Computed values

trigonal magnesium antimonide, neutral Mg monovacancy (6-fold site), in the antimony-rich limit, using a cell of 45 atoms by MACE-MPA-0 (machine-learned potential) -> ΔEf 0.59 eV
Zn4Zr2SiGeN8 [P1, no. 1] by r2SCAN (remark: doubtful) -> hole effective mass (harmonic mean over directions) 2.884 m_e
Li8SeS3 [Pm-3m, no. 221] by MACE-MPA-0 (machine-learned potential) -> Voigt–Reuss–Hill shear modulus 29.94 GPa, E_Hill 70.20 GPa, frequency of the highest optical mode at Γ in the computed cell 445.7 cm-1, excess enthalpy over a mechanical mixture of Fm-3m Li2S and Fm-3m Li2Se 7.187 meV atom⁻¹, ν_VRH 0.172, aggregate compressional wave velocity VP 6.223 km/s
ilmenite-type MgGeO3 [R-3] by LDA -> crystallographic density Dx 5.065 g/cm³, mean nearest-neighbour distance 1.887 Å, cell length a 4.919 Å, c-axis lattice parameter 13.61 Å, mean Ge–neighbor distance (6 nearest neighbors) 1.901 Å; vs measured: density = 4.97 g/cm³ (ilmenite), a = 4.936, c = 13.76 Å (ilmenite)
CdInAlO4 [Imma], Sb substituting for Cd, 1 in 4 by PBEsol+D3 -> substitution energy E_sub 2.01 eV
alpha-quartz silica [P3221, no. 154], (0001) surface plane, 5.5 Å thick by PBE+D3(BJ) -> electron affinity 4.98 eV; vs measured: SiO2 (phase not stated): electron affinity = 0.9 eV
TaWSe4 [P-6m2, no. 187] by PBE+D3(BJ) -> cell length a 3.353 Å, c-axis lattice parameter 12.69 Å
WMoTe4 [P-6m2, no. 187], neutral interstitial H atom, 24 atoms/cell by LDA (remark: doubtful) -> total magnetic moment per cell 0.000 Bohr magnetons, largest on-site spin moment 0.000 Bohr magnetons
HgZnSe2 [P3m1], (11-20) surface, 8.3 Å film by r2SCAN -> γ_surf 0.19 J/m2
palladium, (001) surface plane, 11.7 Å thick by revPBE -> electron work function 4.94 eV; vs measured: Pd (fcc (A1), Fm-3m): work function = 4.99 eV
Ni2GeSi [Pmm2], (110) surface, 9.0 Å film by PW91 -> average DOS within approximately ±0.2 eV of the Fermi level 0.291 states/eV per atom
LiGaAsI [R3m, no. 160], neutral antisite I on the Li sublattice, 28-atom simulation cell, with respect to the elemental phases by PBE+D3(BJ) (remark: doubtful: it includes the strain energy of another functional's geometry) -> ΔEf 1.26 eV
BiCuSeO [P4/nmm, no. 129] by PBEsol -> atomic volume 16.9 Å³/atom
HfZrSn2S8 [C2/m, no. 12] by PET-MAD-S 1.6+D3(BJ) (machine-learned potential) -> atomic volume 23.1 Å³/atom
L12 Ni3Fe [Pm-3m, no. 221] by PBEsol -> atomic volume 10.6 Å³/atom; vs measured: volume = 11.14 Å³/atom (diffraction)
La3Sn7 [Cmmm, no. 65], (100) surface plane, 9.1 Å thick by r2SCAN -> computed band gap 0.00 eV
In, (111) film, about 10 Å thick, with Pb for the outermost In by PBE (remark: doubtful) -> average DOS within approximately ±0.2 eV of the Fermi level 0.457 states/eV per atom
wurtzite cadmium telluride [P63mc, no. 186] by PBEsol (remark: doubtful) -> total (electronic + ionic) dielectric constant 11.7; vs measured: CdTe (zincblende, F-43m): static permittivity = 10.2 (300 K)
TiMoS4 [Cm, no. 8], atomically thin sheet, 1 monolayer by LDA -> electron work function 6.34 eV
HfTiGa2As2 [C2], Nb substituting for Ti, 1 in 6 by PBEsol -> substitution energy E_sub 0.15 eV
Sc2InAl2N5 [C2/m, no. 12], (100) surface plane, 8.8 Å thick by PBEsol -> ionization potential 3.99 eV
Al4As3P [P-43m, no. 215], Zn substitutional on Al, sublattice concentration 1/16 by PET-OMat-S (machine-learned potential) -> substitution energy E_sub 0.95 eV
nickel monosilicide [Pmmn, no. 59] by BLYP -> average DOS within approximately ±0.2 eV of the Fermi level 0.325 states/eV per atom, average Fermi velocity 5.560 10⁵ m/s
Cd2SeS [P-4m2, no. 115], N substitutional on Se (site 2 of 2), sublattice concentration 1/6 by PBEsol (remark: doubtful) -> total magnetic moment per cell 0.481 Bohr magnetons, largest on-site spin moment 0.076 Bohr magnetons